Computed values

Crystal	Space group	Case	experiment	Functional	Remark	net spin moment [μB/atom]
BaSrMn₂O₆	P-6m2	-2.4% uniaxial strain along [1-100]	-	LDA+U	not the ground state	0.60
WVS₃Te	P3m1	-	-	r2SCAN+rVV10	-	0.15
MnWAl₂	P4/mmm	-	-	DFT (PBEsol)	-	0.60
Li₂CoCl₄	Cmmm	-4.5% biaxial strain in the (001) plane	unstrained Li2CoCl4 (Cmmm): saturation moment per atom = 0.34 μB (powder, in a saturating field, 2.5 K, SQUID magnetisation at 70 kOe)	DFT (PBEsol)	-	0.43
NaLaRu₂O₆	Amm2	+3% biaxial strain in the (001) plane, other dimensions held	-	DFT (PBE)	-	0.14
Pd₂Co₂GeSi	P-6m2	-	-	DFT (PBE)	not the ground state	0.37
AuFeTe₂	P-3m1	-	-	LDA (VWN)	-	0.00
Ti₂MnNb₆O₂₁	Cm	-	-	PBE+U	-	0.10
V2Cl3Br3	-	sheet, on the lattice of Ti2Cl3Br3	-	DFT (PBE)	-	0.50
FePt2Ni9	P4/mmm	-2% uniaxial strain along [001]	-	DFT (PBE)	-	0.79
Mo₄FeCoB₄	P4/m	-1% biaxial strain in the (110) plane	-	DFT-LDA	-	0.19
CdCePd	P-62m	-	-	DFT (PBEsol)	doubtful	0.19
La2NiSnO6	P21/c	spins ferromagnetic	-	DFT (PBE)	-	0.20
Mg₃Cu₂O₅	Immm	-	-	r2SCAN meta-GGA	-	0.20
Fe₂PtNi₉	P4/mmm	-	-	DFT (PBEsol)	-	0.93
Mn3Co4CdO12	Im-3	-	-	r2SCAN meta-GGA	-	0.95
CsGeVO₄	Pnma	-	-	PBE+U	-	0.29
LiVNBr	P-6m2	-	-	r2SCAN meta-GGA	-	0.25
half-Heusler CoMnSb	-	-	saturation moment per atom = 1.4 μB (C1b)	DFT (PBEsol)	-	1.00
Fe₂CoNiB₄	Pm	-	-	DFT (PBE)	-	0.17
La₂FeAlO₆	P4/mmm	-	-	DFT (PBEsol)	doubtful	0.25
VSeTe	-	2D form	-	DFT (PBEsol)	-	0.30
Rb₂VFeF₈	P2/c	-	-	PBE+U	-	0.25
karelianite (V₂O₃)	-	+1.5% biaxial strain in the (0001) plane, other dimensions held	-	DFT (PBEsol)	-	0.44
CoCuC₂	Amm2	-	-	RPBE	-	0.31
cubic NiO	-	-1.2% biaxial strain in the (001) plane	-	DFT (PBE)	not the ground state; doubtful	0.80
TaWCo₆	P4/mmm	-3.6% uniaxial strain along [110]	-	DFT (PBEsol)	-	0.00
SrCr₂Ge₂O₈	P-3	-	-	PBE+U	-	0.00
GdNi8As2P3	Pmmn	-	-	PBE+U	-	0.51
Cr₂OSBr₂	Pmm2	-	-	rev-vdW-DF2	-	1.00
MoTi₂Se₆	C2/m	on the lattice of MoSn2Se6	-	DFT-LDA	-	0.21
CoNi₂Fe₂	I4/mmm	-	-	DFT (PBE)	-	1.69